Computed values

formula  space group  case  measured  functional  volume [Å^3/atom]
hexagonal CSi  P63/mmc  uniaxially strained by -1% along [11-20]  unstrained CSi (27-layer polytype, R3m): volume = 10.34 Å³/atom (diffraction)  GGA-PBE  8